Calculated properties

When CoSb3 (Im-3) is calculated with optB86b-vdW, the elastic stiffness c33 is 191 GPa, the elastic stiffness c44 is 50.8 GPa and the elastic stiffness c66 is 50.8 GPa.

Measurements on ClFSr (P4/nmm) find a C33 of 76.8 GPa (ultrasonic and Brillouin scattering), a C44 of 28.7 GPa (ultrasonic and Brillouin scattering) and a C66 of 31.5 GPa (ultrasonic and Brillouin scattering). We ran LAK on matlockite-type ClFSr (P4/nmm) and found that its elastic stiffness c33 is 84.3 GPa, its elastic stiffness c44 is 31.2 GPa and its elastic stiffness c66 is 32.7 GPa.

When AgBiCl6Cs2 (Fm-3m) is measured, the C44 is 8.55 GPa (single crystal, 293 K, Brillouin light scattering). When AgBiCl6Cs2 double perovskite is calculated with optB86b-vdW, the elastic stiffness c33 is 49.9 GPa, the elastic stiffness c44 is 8.6 GPa and the elastic stiffness c66 is 8.6 GPa.

We ran rVV10 on scheelite-type BaO4W (I41/a) and found that its elastic stiffness c33 is 87.3 GPa, its elastic stiffness c44 is 28.8 GPa and its elastic stiffness c66 is 38.0 GPa.

When infinite-layer LaNiO2 is calculated with RPBE, the elastic stiffness c33 is 225 GPa, the elastic stiffness c44 is 32.6 GPa and the elastic stiffness c66 is 74.4 GPa.

We ran RPBE on MoB-type BW and found that its elastic stiffness c33 is 549 GPa, its elastic stiffness c44 is 218 GPa and its elastic stiffness c66 is 243 GPa.

When B1 CaSe is calculated with r²SCAN0, the elastic stiffness c33 is 118 GPa, the elastic stiffness c44 is 30.7 GPa and the elastic stiffness c66 is 30.7 GPa.

When MAX-phase CGeV2 is calculated with BLYP, the elastic stiffness c33 is 237 GPa, the elastic stiffness c44 is 114 GPa and the elastic stiffness c66 is 74.5 GPa.